First-principles data

crystal	space group	system	functional	remark	result	experimental value
Hf₃SSe₃Te₂	Cm	+1.6% isotropic strain within the (100) plane	HSE12s	-	calculated minimum vertical band gap 0.881 eV	-
2H-CuGaO2	P63/mmc	-	MACE-MPA-0 (machine-learned potential)	without LO-TO splitting	maximum zone-center phonon frequency (no LO-TO splitting) 663 cm^-1	CuGaO2 (rhombohedral delafossite, R-3m): highest zone-centre phonon 729 cm⁻¹ (Raman spectroscopy)
InIr₂Ta	P4/mmm	cell parameters taken from TaCo₂In	v2-sregTM	-	D(E) averaged from about 0.2 eV below to about 0.2 eV above E_F 1.079 states/eV per atom; average v_F 3.266 10⁵ m/s	-
Rb2MnBr4	Fmmm	-1% uniaxial strain along [001]	optPBE-vdW	-	net magnetic moment μ 0.00 μ_B/atom	-
PtCo₃Fe	P2₁/m	12 GPa	r2SCAN meta-GGA	-	calculated band gap E_g 0.00 eV	-
rock-salt TiC	-	under uniaxial strain of -1% in the [110] direction	r2SCAN meta-GGA	-	calculated band gap E_g 0.00 eV	-
Sr2SiCN4	C2/m	-2.4% biaxial strain in the (001) plane, other dimensions held	DFT (PBEsol)	-	minimum optical phonon frequency ω_min at the Γ point (imaginary modes negative) 95.40 cm^-1; average ε_∞ 4.139; polarization-averaged long-wavelength refractive index 2.034	-
SnSi₈C	R3m	under uniaxial strain of -0.8% in the [11-20] direction	HSEsol	-	mean atomic volume 18.9 Å^3/atom	-
CuPtCo₄	P-6	-	EAM (force field)	without LO-TO splitting	maximum zone-center phonon frequency (no LO-TO splitting) 307 cm^-1	-
Ag₂Hg₅V	I4/mmm	-	r2SCAN meta-GGA	-	mean atomic volume 20.1 Å^3/atom	-
CoTaSi	Pnma	-	r2SCAN meta-GGA	-	bulk modulus B 253 GPa	-
ordered GaTa₀.₂₅Nb₀.₇₅O₄	C2	under uniaxial strain of -2.4% in the [001] direction	HSE06 hybrid DFT	-	calculated minimum vertical band gap 4.962 eV; energy difference ΔE with respect to the unstrained lattice 5.774 meV per atom; σ (uniaxial, tension positive) -7.056 GPa	-
Ti2WMoCo8	P3m1	+3.6% shear strain between [0001] and [1-100]	SevenNet-0 (machine-learned potential)	-	energy difference ΔE with respect to the unstrained lattice 0.940 meV per atom; shear stress 0.713 GPa	-
Mg3Nb2O8	C2/m	-	MACE-MPA-0+D3(BJ) (machine-learned potential)	-	G_Hill 52.91 GPa; Young's modulus (Voigt–Reuss–Hill average) 136.7 GPa; Poisson's ratio from the Hill-averaged bulk and shear moduli 0.291; polycrystalline longitudinal elastic wave velocity v_l 6.619 km s⁻¹; polycrystalline shear wave velocity 3.591 km s⁻¹; Debye temperature Θ_D from the average sound velocity 520.5 K	-
NiPd₃Fe₃Mn	Pmm2	8 GPa	r2SCAN meta-GGA	-	mean atomic volume 12.9 Å^3/atom	-
InSiO₃	P-31m	-	DFT (PBEsol)	-	formation energy from the elements -2.01 eV atom⁻¹	-